Calculated properties

## Cs2AgBiBr6 (Fm-3m)
PBE results
calculated band gap: 1.33 eV
experimental value: band gap = 2.22 eV (cubic double perovskite, powder, UV-Vis absorption)

## Ag2GeKTe4 (I-42m)
r2SCAN results
calculated band gap: 0.00 eV

## InSbTeZn (Pmn21)
HSE06 results
calculated band gap: 1.06 eV

## baddeleyite-type NNbO
DD-r2SCANH with spin-orbit coupling results
calculated band gap: 2.77 eV
experimental value: NNbO (P21/c): band gap = 2.1 eV (film)

## K2Pd3S6 (C2/m)
HSE06 results
calculated band gap: 1.38 eV

## Li3O4RbSi (P2)
HSE06 results
calculated band gap: 5.86 eV

## BFeIr2 (Pnma)
r2SCAN results
calculated band gap: 0.00 eV

## F4Li2Mg (I4/mmm)
r2SCAN results
calculated band gap: 8.42 eV

## LaN3W (Pna21)
r2SCANh results
calculated band gap: 1.51 eV
experimental value: LaN3W (R3c): band gap = 1.2 eV (powder)

## KTeO3 (Ima2)
HSE06 results
calculated band gap: 2.66 eV

## Pt5Sr (P6/mmm)
PBE results
calculated band gap: 0.00 eV

## BrIrSe (C2/m)
HSE06 results
calculated band gap: 1.77 eV